Formula  Space group  Case  experimental value  Functional  Remark  Result
CsKNbVN4  F-43m  1 + 1 superlattice  -  PBEsol  -  conduction-band effective mass 0.29 mₑ
VSn  P6/mmm  -  -  PBEsol  -  N(E) within ~0.4 eV of E_F 0.773 states/eV per atom
ZrNiAuAl  P3̄m1  -  -  r2SCAN  -  ΔH_f -0.65 eV/atom
ZrNiGe  Pnma  -  -  PBEsol  -  computed E_g 0.00 eV
Os8AlGa  P4/n  2 + 2 superlattice  -  r2SCAN  -  V/N 14.1 A^3/atom
LaCeCu2Si2  P-6m2  2 + 2 superlattice  -  r2SCAN  doubtful: it includes the strain energy of another functional's geometry  ΔH_f -0.63 eV/atom
Ti₂Ru₃Bi₂  R3m  -  -  MACE-MPA-0 (machine-learned potential)  -  ΔH_f -0.20 eV/atom
LaCd3  Fm-3m  -  -  r2SCAN  doubtful: it includes the strain energy of another functional's geometry  ΔH_f -0.36 eV/atom
RbTlK2Cd2O4  P4mm  1 + 1 superlattice  -  vdW-DF-cx  doubtful: it includes the strain energy of another functional's geometry  ΔH_f -1.10 eV/atom
Li2MnCl4  Cmmm  -  -  SevenNet-l3i5 (machine-learned potential)  -  V/N 20.3 A^3/atom
IrGa2  C2/m  -  IrGa2 (Cmcm): volume 15.32 Å³/atom (diffraction)  r2SCAN  -  V/N 15.4 A^3/atom
MgZnSi  Pmmn  2/2 SL  -  HSE06  -  N(E) within ~0.4 eV of E_F 0.107 states/eV per atom